DFT results

Formula & Symmetry & Method & Cell volume per atom [A^3/atom] & experimental value \\
\hline
Ba$_3$Ho$_4$O$_9$ & R3 & DFT-PBEsol & 16 & volume = 16.86 Å³/atom (diffraction) \\